DFT results

When WRu3 in P-6m2 is calculated with r2SCAN+rVV10, the second-highest principal plasma energy divided by the highest is 1, the α_sol (flat surface) is 30 %, the visible light transmission (VLT) at 10 nm film thickness is 8 %, the plasmonic FOM (−Re ε/Im ε) at 1064 nm is 0.23, the power reflection coefficient at 1064 nm is 70 % and the absolute reflectance anisotropy between polarizations at 1064 nm is 11 points.

We ran DFT (PBEsol) on AlGa2InO6 in C2/c, monoclinic and found that its bulk modulus B is 172 GPa.

We ran r2SCAN+rVV10 on Cd3Te2Se in Cc (temperature: 300) and found that its lattice thermal conductivity along the most conductive direction at 300 K (BTE, r2SCAN) is 3.64 W/m·K, its average lattice thermal conductivity κL at 300 K without isotope scattering (Boltzmann transport equation, r2SCAN) is 3.42 W/m·K, its relative weight of four-phonon processes in the scattering of heat-conducting phonons at 300 K (r2SCAN Boltzmann transport) is 29.3 %, its r2SCAN BTE mean free path Λ50 at 50% thermal conductivity accumulation at 300 K is 171.7 nm, its a-axis lattice thermal conductivity at 300 K (r2SCAN, phonon BTE) is 3.60 W/m·K and its lattice contribution to the thermal conductivity along b at 300 K (Boltzmann transport, r2SCAN meta-GGA) is 3.05 W/m·K.

When AlGeTe3 in P-31m, trigonal is calculated with DD-RSH-CAM with spin-orbit coupling, the calculated DD-RSH-CAM direct–fundamental gap difference Eg,dir − Eg is 0.09 eV.

When the (106) surface of Ta7W5 in P4/mmm is calculated with DFT (r2SCAN), the WF is 4.87 eV.

We ran the Bethe-Salpeter equation (on r2SCAN's bands) on TmBO3 in Ama2 and found that its BSE binding energy of the lowest singlet exciton is 1.434 eV, its singlet–triplet exchange splitting of the lowest exciton is 119.4 meV, its polarization-maximized oscillator strength of the lowest bright excitonic transition is 1.12 per nm³, its first bright exciton's total oscillator strength is 0.37 per nm³, its splitting between the lowest singlet and the first non-dark singlet is 268 meV and its energy separation from S1 to the first bright excitonic state is 643 meV.

When Bi2Ba4O in I4mm, tetragonal is calculated with DFT (r2SCAN), the bulk modulus B is 32 GPa.

When Zn2CdS3 in Fdd2, orthorhombic is calculated with r2SCANh, the calculated band gap is 2.82 eV.

When Pt5GaP in P4/mmm is calculated with r2SCAN, from the Fermi surface, the mean intraband plasma frequency is 2.95 eV.

When Mn3Ni2O8 in C2/m, monoclinic (temperature: 300, mass of: Ni, mass: 184.0) is calculated with Boltzmann equation in r2SCAN+U, with Ni's mass set to 184, the mean relative phonon linewidth at 300 K (BTE, r2SCAN+U, one element's mass changed) is 0.82 %, the off-diagonal fraction of the phonon thermal conductivity at 300 K in an r2SCAN+U BTE calculation with the mass of one atomic species changed is 1.27 %, the τ_4ph⁻¹/τ_tot⁻¹ of heat-carrying modes (300 K, BTE, r²SCAN+U, modified mass for one element) is 3.0 % and the mean free path above which phonons carry half of the heat at 300 K (Boltzmann transport equation, r²SCAN+U, altered mass for one element) is 144.8 nm.

When Sn3Te4 in R-3m is calculated with optB86b-vdW, the magnetic moment is 0.00 μ_B/atom.

When GdBO3 in C2/c, monoclinic is calculated with DFT (r2SCAN), the minimum optical phonon frequency at q = 0 is 88 cm^-1.

When V13SrO18 in P1, triclinic is calculated with r2SCAN+U, the largest atomic magnetic moment is 1.90 μ_B, the saturation magnetization is 0.00 T and the energy gain of the FM state over the most stable alternative spin configuration is -136 meV per magnetic atom.

When PtGeSe in Pca2_1, orthorhombic is calculated with DFT (r2SCAN), the a-axis lattice thermal conductivity at 300 K (r2SCAN, phonon BTE) is 15.62 W/m·K, the lattice contribution to the thermal conductivity along b at 300 K (Boltzmann transport, r2SCAN meta-GGA) is 12.29 W/m·K, the lattice thermal conductivity along the c axis at 300 K (BTE, r2SCAN) is 17.17 W/m·K, the r2SCAN BTE mean free path Λ50 at 50% thermal conductivity accumulation at 300 K is 126.6 nm, the average lattice thermal conductivity κL at 300 K without isotope scattering (Boltzmann transport equation, r2SCAN) is 15.51 W/m·K and the relative weight of four-phonon processes in the scattering of heat-conducting phonons at 300 K (r2SCAN Boltzmann transport) is 2.0 %.

We ran DFT (r2SCAN) on LiGeSbTe3 in Imm2, orthorhombic and found that its magnetic moment is 0.00 μ_B/atom.

When Li3SbO4 in P2/c, monoclinic is calculated with DFT (r2SCAN), the cell volume per atom is 9.4 Å³ per atom. In the lab, it shows a volume of 9.49 Å³/atom (293 K, diffraction).